| Crystal | Space group | System | Theory | Volume [Å³/atom] | expt. |
|---|---|---|---|---|---|
| KCN | Pnma | - | r²SCAN | 39.4 | - |
| Ag₄Cl₃Br | I-42m | -0.75% [001] uniaxial strain | GFN1-xTB (tight binding) | 28.6 | - |
| Na₂SnZrS₄ | P2/m | - | r²SCAN | 22.0 | - |
| AgZr₃ | I4/mmm | - | MS-B86bl | 21.2 | AgZr3 (P4/mmm): volume = 20.78 Å³/atom (diffraction) |
| V3Ge | P4/mmm | - | GGA-PBEsol | 13.0 | V3Ge (Pm-3n): volume = 13.61 Å³/atom (diffraction) |
| strontium aluminosilicate | P-3 | - | MS0 | 13.8 | - |
| Ba₃SrPb₂S₈ | C2 | - | GGA-PBEsol | 28.9 | - |
| SrPd2SiSb | I4mm | - | rev-vdW-DF2 | 21.4 | - |
| ZnHgTe2 | P3m1 | -3% biaxial strain in the (11-20) plane | WC | 31.1 | - |
| BaCaF4 | I41/amd | - | GGA-PBEsol | 16.2 | - |
| HfSi₅C₆ | R3 | -1.5% equibiaxial strain in (0001) | GFN1-xTB (tight binding) | 11.8 | - |
| HfZr₃Ti₂N₆ | P-3m1 | - | r2SCAN+SOC | 11.1 | - |